Simulation summary

Task: estimate the DFT (PBE) result for NaNdO2 (space group I41/amd, #141).
Answer: a 4.769 Å, c lattice constant 10.89 Å, mass per unit volume 5.341 g/cm³ and mean nearest-neighbour (NN) spacing 2.380 Å
Experimentally, NaNdO2 (I41/amd) has a = 4.741, c = 10.862 Å (tetragonal α-LiFeO2 structure).

Q: What does DFT-LDA give for Tl2Ge2Cl3Br3 (space group P-4m2) (remark: doubtful: it includes the strain energy of another functional's geometry)?
A: The formation energy is -0.91 eV/atom.

Task: estimate the DFT (PBEsol) result for CuNi2O4 (space group Fd-3m).
Answer: single-crystal elastic constant C44 65.92 GPa, maximum spin magnetic moment on a single atom 0.333 μ_B, Poisson's ratio (Hill) 0.399, isotropic aggregate VP 6.580 km/s, transverse sound velocity vt of the polycrystalline aggregate 2.703 km/s and Debye temperature (elastic) 431.5 K

Task: estimate the HSE06@PBE result for Ba4ClFP2 (space group C2/m, #12) (-0.5% (010) biaxial strain).
Answer: theoretical Eg (direct) 1.787 eV

Task: estimate the GFN1-xTB (tight binding) result for Nb (space group Im-3m).
Answer: isotropic aggregate VP 4.272 km/s, transverse sound velocity vt of the polycrystalline aggregate 2.098 km/s and Debye temperature (elastic) 262.5 K
Experimentally, it has a longitudinal speed of sound of 5068 m/s, or 5.068 km/s (293 K), a transverse speed of sound of 2.1 km/s (polycrystal, 293 K) and a Debye temperature of 275 K (compiled low-temperature limit).

Task: estimate the DFT (PBE) result for O4SiSn (space group Cmmm, #65) (at the lattice parameters of SnGeO4).
Answer: theoretical electronic band gap 1.19 eV

Q: What does DFT (PBE) give for MoO6W (space group P21/m, #11) (+1.5% axial strain in the [001] direction)?
A: The volume is 14.6 Å³ per atom.

Task: estimate the PBE+U result for Eu2Pb5Rh3 (space group Cmc21, #36).
Answer: net magnetization 1.42 μB/atom

Task: estimate the DFT (PBE) result for F6PtRb2 (space group P-3m1, #164) (applied [11-20]–[1-100] shear of +0.75%).
Answer: lowest Γ-point phonon frequency excluding acoustic modes (imaginary reported as negative) 49.89 cm^-1, one-third of the trace of the high-frequency dielectric tensor 2.328 and directionally averaged long-wavelength refractive index 1.526
Measurements on unstrained F6PtRb2 (P-3m1) find a refractive index of 1.541 (single crystal, middle principal value).

Task: estimate the DFT (PBE) result for a sheet of PtSSe.
Answer: in-plane ⟨Y2D⟩ 70.96 N/m

Q: What does DFT (PBE) give for AsIn5P4 (space group R3m, #160)?
A: The shear modulus (VRH average) is 29.89 GPa, the Hill Young's modulus EH is 76.31 GPa, the single-crystal elastic constant C11 is 103.0 GPa, the single-crystal elastic constant C12 is 37.04 GPa, the single-crystal elastic constant C13 is 30.59 GPa and the single-crystal elastic constant C33 is 110.1 GPa.

Q: What does DFT (PBEsol) give for GeMoTi (space group P3m1, #156)?
A: The mass per unit volume is 7.422 g/cm³, the mean nearest-neighbour (NN) spacing is 2.600 Å, the a is 3.107 Å, the c lattice constant is 5.794 Å and the average of the 6 shortest interatomic distances from the Ge site is 2.636 Å.

Q: What does DFT (PBE) give for Ca3PCl3 (space group Pm-3m)?
A: The lowest Γ-point phonon frequency excluding acoustic modes (imaginary reported as negative) is 74.12 cm^-1, the one-third of the trace of the high-frequency dielectric tensor is 4.388, the directionally averaged long-wavelength refractive index is 2.095 and the ne − no is 0.000.

Q: What does DFT (PBEsol) give for AlCCrTi (space group P3m1, #156) (+3% axial strain in the [0001] direction)?
A: The volume is 12.3 Å³ per atom.

Q: What does DFT (PBE) give for BaIn4 (space group I4/mmm, #139)?
A: The formation energy is -0.38 eV/atom.

Task: estimate the HSE06@PBE result for NbRb3Se4 (space group I-42m, #121) (external pressure of 1.5 GPa).
Answer: theoretical Eg (direct) 3.098 eV

Q: What does DFT (r2SCAN) give for C5GeSi5Sn (space group Pm, #6) (+1% (001) biaxial strain)?
A: The density of electronic states g(E) within roughly 0.4 eV on either side of the Fermi level is 0.096 states/eV per atom.

Task: estimate the PET-OMat-S+D3(BJ) (machine-learned potential) result for InGaPAs (space group P3m1) (+0.5% biaxial strain in the (11-20) plane).
Answer: lowest Γ-point phonon frequency excluding acoustic modes (imaginary reported as negative) 47.76 cm^-1

Task: estimate the PET-OMAD-S (machine-learned potential) result for face-centered cubic Re.
Answer: isotropic aggregate VP 5.158 km/s, transverse sound velocity vt of the polycrystalline aggregate 2.632 km/s and Debye temperature (elastic) 359.2 K
Measurements on Re (P63/mmc) find a transverse speed of sound of 2.89 km/s (ultrasonic). Measurements on Re (hcp, P63/mmc) find a longitudinal speed of sound of 5360 m/s (293 K) and a Debye temperature of 430 K.

Task: estimate the Tersoff (force field) result for hexagonal-diamond Ge (external pressure of 3 GPa).
Answer: volume 21.8 Å³ per atom
Experimentally, Ge (Fd-3m) at ambient pressure has a volume of 22.63 Å³/atom (diffraction).

Q: What does DFT (r2SCAN) give for BiNaO6Zr2 (space group R3, #146)?
A: The formation energy is -2.82 eV/atom.

Task: estimate the PET-OMat-S+D3(BJ) (machine-learned potential) result for Zr2Sn2S7Se (space group P3m1) (at 2 GPa).
Answer: volume 21.6 Å³ per atom

Task: estimate the PET-OMat-S (machine-learned potential) result for MnO2 (space group P42nm, #102).
Answer: volume 9.8 Å³ per atom
In the lab, MnO2 (P42/mnm) shows a volume of 9.30 Å³/atom (diffraction).

Task: estimate the MACE-MPA-0 (machine-learned potential) result for AlB2P3 (space group P3m1, #156).
Answer: formation energy -0.24 eV/atom